La2N2S [C2/c, #15]
functional: DFT-r2SCAN
average volume per atom: 19.1 A^3/atom

Nd4AsTe3 [C2/m, #12]
functional: r²SCAN+rVV10, from the optical spectrum
ħω_p (Drude): 3.46 eV

BeCd4S5 [I-4, #82], (310) facet
functional: DFT-r2SCAN
surface energy: 0.63 J m-2

Yb3Pd4Ge4 [Immm]
functional: DFT-r2SCAN
density: 10.07 g/cc
formation energy with respect to competing phases: 7 meV per atom
cohesive energy per atom: 4.30 eV/atom
total DOS at the Fermi energy: 1.06 per eV per atom

BaCs2Br4 [I-42d, #122]
functional: r²SCAN+rVV10
average volume per atom: 38.4 A^3/atom

PbLa2Te4 [I-42d]
functional: r²SCAN+rVV10
average volume per atom: 32.8 A^3/atom

BiSb2S3 [P-3m1]
functional: rev-vdW-DF2
formation energy per atom: -0.27 eV/atom

GaNb3N4 [Pm-3m]
functional: DFT-r2SCAN
intermediate-to-maximum principal plasma frequency ratio: 1
solar absorptance of a flat surface: 16 %
luminous transmittance in daylight (10 nm film): 44 %
quasi-static Q_LSPR (−ε1/ε2) at 633 nm: 3.55
optical reflectance for 633 nm light: 89 %
imaginary part of the interband dielectric function averaged over 800–2500 nm: 50.5

ordered Mg0.2Zn0.8Se [P3m1, #156]
functional: DFT-r2SCAN
magnetization M: 0.00 Bohr magnetons per atom

Lu2MgTe4 [Fd-3m], temperature: 300, mass of: Mg, mass: 112.0
functional: Boltzmann equation in the hybrid HSE06, with Mg's mass set to 112
direction-averaged lattice thermal conductivity κ_lat at 300 K from the HSE06 phonon BTE with one element's atomic mass altered: 2.81 W/m-K
maximum directional κ_lat at T = 300 K from the phonon BTE with HSE06 force constants and an artificial mass for one element: 2.81 W/m-K
smallest eigenvalue of κ_lat (HSE06, phonon BTE, T = 300 K, one element's mass altered): 2.81 W/m-K
lattice thermal conductivity anisotropy ratio κ_max/κ_min at 300 K (BTE, HSE06, one element's mass changed): 1.00
HSE06-BTE mean phonon thermal conductivity κph at 300 K with no isotope disorder and the mass of one element substituted: 2.83 W/m-K
average phonon linewidth-to-frequency ratio at 300 K from the HSE06 Boltzmann transport equation with the mass of one element altered: 1.45 %

Ca7LaN3 [P3m1]
functional: DFT-r2SCAN
width of the energy window where the principal components of Re ε differ in sign: 0.00 eV
C*: 13
L* colour parameter: 54
colour coordinate a*: 7
b* value: 11
minimum principal-axis plasma energy ħω_p,min: 1.19 eV

zuktamrurite (iron diphosphide)
functional: r²SCAN+rVV10
average volume per atom: 12.5 A^3/atom

Nb2TaC3 [C2/m, #12]
functional: Meep, on r²SCAN
WGP extinction ratio at 365 nm: 23.1 dB
wire-grid transmittance T at λ = 365 nm: 68 %

Cu2KH3P2O8F2 [C2/m, #12]
functional: r²SCAN+U+rVV10
formation energy per atom: -1.90 eV/atom

SnIn2Te [I-42d, #122]
functional: Boltzmann equation in r²SCAN+rVV10
relative coherence contribution to the lattice thermal conductivity at 300 K (BTE, r2SCAN): 2.00 %
ratio of κL in the most conductive direction to that in the least conductive at 300 K (Boltzmann transport, r²SCAN): 1.13
lowest directional κL at 300 K (r2SCAN, phonon BTE): 3.66 W/m-K
⟨Γ/ω⟩ (phonon BTE, r2SCAN, 300 K): 2.00 %
direction-averaged lattice thermal conductivity κL at 300 K from dispersion-corrected r2SCAN: 4 W/m-K

Pd12Pr2As7 [P-3, #147]
functional: DFT-r2SCAN
formation energy per atom: -0.68 eV/atom

InAuY [P-62m, #189]
functional: DFT-r2SCAN
average volume per atom: 22.8 A^3/atom
measured: volume = 22.24 Å³/atom (diffraction)

2H-silver gallium oxide
functional: DFT-HSE06
computed bandgap: 2.06 eV
measured: AgGaO2 (α, delafossite, R-3m): band gap = 2.38 eV

SnPb2SrTe4 [R-3m, #166], temperature: 900, bands: hse06, carriers: holes, doping: 19
functional: strained cells' stresses (r²SCAN+rVV10)
longitudinal elastic stiffness given to AMSET: 78 GPa

AgRhTm4 [F-43m, #216], (111) facet
functional: DFT-r2SCAN
surface energy: 1.11 J m-2

La5B2O2N4 [C2/m, #12]
functional: DFT-r2SCAN
average volume per atom: 15.2 A^3/atom

Hf6CN2 [P-31m, #162], (11-21) facet
functional: DFT-r2SCAN
work function: 4.11 eV

PbCa2Ge2 [P4/mbm, #127], (110) facet
functional: DFT-r2SCAN
work function: 3.50 eV

Au3Lu3Sb4 [I-43d, #220]
functional: r²SCAN's bands fitted to HSE06's (with spin-orbit coupling)
band gap used in the calculation (HSE06 with spin-orbit coupling): 0.92 eV

nickel selenate [Cmcm, #63], temperature: 300
functional: Boltzmann equation in the hybrid HSE06
remark: without scattering by spins
orientationally averaged κph at T = 300 K from the BTE with HSE06 force constants: 8.02 W/m-K
HSE06 Boltzmann-transport lattice thermal conductivity κl along the poorest-conducting direction at 300 K: 6.55 W/m-K
HSE06 Boltzmann-transport lattice thermal conductivity anisotropy (highest/lowest direction) at 300 K: 1.45

TiZrC [Imma, #74], (101) facet
functional: DFT-r2SCAN
surface energy: 2.41 J m-2

Sc4C3 [I-43d, #220], wavelength: 850, thickness: 800, diameter: 10, bias: 2.8, gap: HSE06, bands: hse06, electron mobility: 120
functional: AMSET (on HSE06's bands)
remark: with an input set by hand
μp in the photodiode: 736.9 cm² V⁻¹ s⁻¹

LuRbO2 [R-3m, #166], (10-14) facet
functional: DFT-r2SCAN
ionization energy: 3.49 eV

chalcopyrite copper aluminum sulfide, temperature: 300, mass of: S, mass: 5.8
functional: Boltzmann equation in r²SCAN, with S's mass set to 5.8
off-diagonal share of the phonon thermal conductivity at 300 K from r2SCAN Boltzmann transport with one atomic species assigned a different mass: 0.85 %
4-phonon to total scattering rate ratio τ_4ph⁻¹/τ_tot⁻¹ for heat-carrying modes with one element's mass rescaled (phonon BTE, r2SCAN, 300 K): 19.3 %
Λ50 at 300 K (phonon BTE, r2SCAN, mass of one element changed): 411.3 nm
r2SCAN phonon thermal conductivity in the a direction at 300 K from Boltzmann transport theory with one element's mass artificially altered: 10.70 W/m-K
phonon thermal conductivity along the b axis at T = 300 K from r²SCAN Boltzmann transport calculations with the mass of one atomic species modified: 10.70 W/m-K
lattice thermal conductivity along the c axis at 300 K (BTE, r2SCAN, one element's mass modified): 11.30 W/m-K

In2Pd2La [P2_1/m, #11]
functional: DFT-r2SCAN
intraband plasma energy at the r2SCAN level: 3.82 eV
300 K resistivity of 8-nm-wide square nanowires calculated with the r²SCAN functional: 50.8 μΩ-cm
electrical resistivity due to phonon scattering at 77 K, calculated with Ziman's formula and the r2SCAN functional: 11.04 μΩ-cm
electron transport lifetime τtr at 300 K (Drude model, r2SCAN): 6.9 fs
temperature coefficient of resistivity (TCR) due to electron-phonon scattering at 300 K, calculated with r2SCAN: 0.340 % per K
maximum-to-minimum directional resistivity ratio from the r²SCAN functional: 2.22

LaPd8Cu4 [I4/mmm], (001) surface
functional: DFT-r2SCAN
work function: 4.44 eV

AcAlO3 [Pm-3m], start: r²SCAN
functional: GW (G0W0 from r²SCAN)
computed bandgap: 6.24 eV